DFT results

## CsIO3 (R3m)
optB88-vdW results
lattice constant a: 6.568 Å
lattice constant c: 8.097 Å
expt.: a = 6.605 Å

## EuGa2Se4 (Fddd)
DFT (LDA) results
theoretical band gap: 0.00 eV

## layered LiCoO2
PBEsol, harmonic, on the crystal relaxed again in that results
remark: without LO-TO splitting
highest zone-center phonon frequency: 585 cm-1
expt.: highest zone-centre phonon = 595 cm⁻¹ (rhombohedral layered, Raman spectroscopy)

## marcasite-type FeSe2
optB86b-vdW results
volume: 16.4 Å³/atom
expt.: volume = 16.51 Å³/atom (148 K, diffraction)

## Ruddlesden-Popper Sr2TiO4 (I4/mmm)
MS2 results
formation energy: -3.16 eV/atom
expt.: formation enthalpy = -2309.2 kJ/mol (298 K)

## cubic SrF2 (Fm-3m)
B3LYP results
static dielectric constant: 7.1
expt.: static permittivity = 6.5 (fluorite, 298 K)

## SrFe2As2 (I4/mmm)
r2SCAN, harmonic results
remark: without LO-TO splitting
highest zone-center phonon frequency: 270 cm-1
expt.: highest zone-centre phonon = 264 cm⁻¹ (tetragonal ThCr2Si2 type, 300 K, polarized Raman scattering)

## IrSi3 (P63mc)
r2SCAN0 results
lattice constant a: 4.693 Å
lattice constant c: 6.294 Å
expt.: a = 4.35, c = 6.63 Å (hexagonal)

## cotunnite-type SnCl2
PBE+D3 results
volume: 26.1 Å³/atom
expt.: volume = 26.49 Å³/atom (diffraction)

## LaNiC2 (Amm2)
optB86b-vdW results
volume: 13.8 Å³/atom

## rock-salt CsF
rev-vdW-DF2 results
isotropic shear modulus: 10.8 GPa
isotropic Young's modulus: 28.4 GPa
isotropic Poisson's ratio: 0.315
elastic constant C11: 51.8 GPa
elastic constant C12: 12.4 GPa
elastic constant C13: 12.4 GPa
expt.: shear modulus = 9.61 GPa (NaCl structure, polycrystal, 298 K, Voigt-Reuss-Hill average of single-crystal constants, from single-crystal elastic constants), Young's modulus = 25.41 GPa (NaCl structure, polycrystal, 298 K, Voigt-Reuss-Hill average of single-crystal constants, from single-crystal elastic constants), Poisson's ratio = 0.323 (NaCl structure, polycrystal, 298 K, Voigt-Reuss-Hill average of single-crystal constants, from single-crystal elastic constants), C11 = 44.06 GPa (NaCl structure), C12 = 13.8 GPa (NaCl structure)

## zircon (ZrSiO4)
DFT (LDA) results
formation energy: -3.52 eV/atom
expt.: formation enthalpy = -2033.4 kJ/mol (zircon)

## perovskite KMgF3 (Pm-3m), structure relaxed at the r²SCAN level
RPA results
bulk modulus: 78 GPa
expt.: bulk modulus = 75 GPa (cubic perovskite, adiabatic)

## CaC2-type LuC2
revPBE results
formation energy: -0.12 eV/atom
expt.: formation enthalpy = -117 kJ/mol (298 K)

## NbSe3 (P21/m)
r2SCANh results
remark: perhaps far from converged in the k-mesh
isotropic shear modulus: 21.0 GPa
isotropic Young's modulus: 51.5 GPa
isotropic Poisson's ratio: 0.227
elastic constant C11: 31.8 GPa
elastic constant C12: 9.9 GPa
elastic constant C13: 16.0 GPa
expt.: Young's modulus = 250 GPa (298 K, along chain axis, vibrating reed)

## LiN3 (C2/m)
DFT (PBEsol) results
elastic constant C33: 143 GPa
elastic constant C44: 3.7 GPa
elastic constant C66: 20.1 GPa

## β-brass (CuZn) (Pm-3m)
rev-vdW-DF2 results
isotropic shear modulus: 31.7 GPa
isotropic Young's modulus: 87.4 GPa
isotropic Poisson's ratio: 0.380
elastic constant C11: 128 GPa
elastic constant C12: 118 GPa
elastic constant C13: 118 GPa
expt.: shear modulus = 36.9 GPa (298 K, Hill average of single-crystal elastic constants, ultrasonic), Poisson's ratio = 0.356 (298 K, adiabatic, Hill average of single-crystal elastic constants, ultrasonic), C11 = 129.1 GPa (bcc, single crystal, ordered), C12 = 110 GPa (B2, single crystal, 298 K); CuZn (bcc): Young's modulus = 98.067 GPa (polycrystal)

## ilmenite CoTiO3
DFT (r2SCAN) results
remark: the highest of several in any direction; with HSE06's ε∞
LO phonon at Γ: 777 cm⁻¹

## Re2C (P63/mmc)
rVV10 results
elastic constant C33: 893 GPa
elastic constant C44: 236 GPa
elastic constant C66: 242 GPa

## Li2WO4 (R-3)
PBE+U results
lattice constant a: 14.557 Å
lattice constant c: 9.698 Å
expt.: a = 14.361 Å (trigonal, 300 K, powder XRD)

## HgSO4 (Pmn21)
r2SCAN+D3 results
formation energy: -1.17 eV/atom
expt.: formation enthalpy = -704.2 kJ/mol (orthorhombic, 298 K)

## Y2Fe14B (P42/mnm)
B3LYP results
lattice constant a: 8.903 Å
lattice constant c: 12.273 Å
expt.: a = 8.761, c = 12.032 Å (300 K)

## CsCu2I3 (Cmcm)
r2SCAN+D3 results
volume: 34.2 Å³/atom
expt.: volume = 34.94 Å³/atom (diffraction)

## Ag6Mo10O33 (P-1)
r2SCANh results
formation energy: -1.71 eV/atom

## dolomite (CaMg(CO3)2)
rev-vdW-DF2 results
volume: 10.7 Å³/atom
expt.: volume = 10.71 Å³/atom (diffraction)

## pyrite-type OsS2
rev-vdW-DF2 results
volume: 15.1 Å³/atom
expt.: volume = 14.79 Å³/atom (diffraction)

## karrooite (MgTi2O5) (Cmcm)
PET-OMATPES (a learned potential that was trained on r2SCAN), at its own relaxed structure and not DFT's results
formation energy: -3.24 eV/atom
expt.: formation enthalpy = -2509 kJ/mol (298 K, NIST-JANAF thermochemical tables)

## delta-Y2S3 (P21/m), structure relaxed at the r²SCAN level
G0W0@r2SCAN, plus r2SCAN's shift by spin-orbit coupling results
theoretical least direct gap: 2.90 eV
expt.: band gap = 2.58 eV (monoclinic)

## Cr23C6 (Fm-3m)
DFT (r2SCAN) results
cohesive energy: 4.23 eV per atom
expt.: cohesive energy = 5.02 eV per atom (cubic, atomization energy from thermochemical data at 298 K)

## zinc-blende ZnS (F-43m)
r2SCAN+D3 results
volume: 19.3 Å³/atom
expt.: volume = 20.51 Å³/atom (diffraction)

## wolframite-type MnMoO4
HSEsol results
remark: in its own antiferromagnetic order
net magnetic moment: 0.00 μB/atom

## Ti5Si3 (P63/mcm)
AM05 results
volume: 15.0 Å³/atom
expt.: volume = 15.57 Å³/atom (diffraction)